First-principles data

At the LDA level, a neutral Ti interstitial in Ba3TaTi2O9 [P4/mmm] (30-atom cell) shows a density of states within about 0.4 eV of the Fermi energy of 0.341 states/eV per atom. According to LDA, InAlNSb [R3m] (remark: doubtful) has a density of states within about 0.4 eV of the Fermi energy of 0.256 states/eV per atom. According to PBE+D3(BJ), neutral interstitial Ti (Tiᵢ) in monoclinic HfTiS₂Se₂ [P2/m, No. 10] (24 atoms per supercell) has a density of states within about 0.4 eV of the Fermi energy of 0.443 states/eV per atom. According to PBEsol, Ge substituting for Si in FeB-type TiSi [Pnma] (6.25% Ge) has a density of states within about 0.4 eV of the Fermi energy of 0.401 states/eV per atom. At the r²SCAN level, HfWO4 [Pmmm] shows a density of states within about 0.4 eV of the Fermi energy of 0.472 states/eV per atom. At the r²SCAN level, Ga substituting for Fe in Sr2RuFeO6 [Fm-3m] (1 in 4) (remark: not the ground state; doubtful: the cell isn't fully relaxed) shows a density of states within about 0.4 eV of the Fermi energy of 0.142 states/eV per atom, a spin polarization ratio near the Fermi energy of 15.44 %, a net magnetic moment of the simulation cell (spin only) of 25.95 μ_B and a largest on-site spin moment of 3.834 μ_B. According to r²SCAN, a neutral O-site vacancy (VO) (next to 1 Mo and 1 Re) in tetragonal ReMoO₆ (rhenium molybdenum oxide) [P4mm, No. 99] (32 atoms per supercell) has a density of states within about 0.4 eV of the Fermi energy of 0.213 states/eV per atom. At the r²SCAN level, orthorhombic CoNiSi₄ (cobalt nickel silicide) [Pmmn, No. 59] shows a density of states within about 0.4 eV of the Fermi energy of 0.172 states/eV per atom. At the PBEsol level, substitutional Zr on the Hf site (ZrHf) in tetragonal HfTi₄N₅ (hafnium titanium nitride) [I4/m, No. 87] (Zr doping level: 25%) shows a density of states within about 0.4 eV of the Fermi energy of 0.416 states/eV per atom. According to WC, Pt3PdGe2Si2 [Pm] has a density of states within about 0.4 eV of the Fermi energy of 0.265 states/eV per atom. At the PBE level, V substituting for Ti in HfZrTiN3 [P3m1] (1 in 4) shows a density of states within about 0.4 eV of the Fermi energy of 0.375 states/eV per atom. At the PBE level, monoclinic Pt₃PdGeSi₃ [Pm, No. 6] shows a density of states within about 0.4 eV of the Fermi energy of 0.268 states/eV per atom. At the PBE level, a neutral Ti-site vacancy (VTi) in monoclinic Ti₂SiGe [P2/m, No. 10] (24 atoms per supercell) shows a density of states within about 0.4 eV of the Fermi energy of 0.702 states/eV per atom. When LuFe2 (Fd-3m) is measured, the ordered moment is 1.67 μB (for Fe, polarized neutron scattering). At the PBEsol level, cubic Lu-Fe compound LuFe₂ [Fd3̄m, No. 227] shows a density of states within about 0.4 eV of the Fermi energy of 0.913 states/eV per atom, a spin polarization ratio near the Fermi energy of -2.16 % and a largest on-site spin moment of 1.611 μ_B. At the PBE level, orthorhombic iron [Cmcm, No. 63] (remark: doubtful) shows a density of states within about 0.4 eV of the Fermi energy of 1.248 states/eV per atom. According to r²SCAN, a 2D slab of Nb₃S₃Te₂Se (remark: doubtful: the average over energy may be far from the value at the Fermi level itself, and can even change the other way) has a density of states within about 0.4 eV of the Fermi energy of 0.711 states/eV per atom.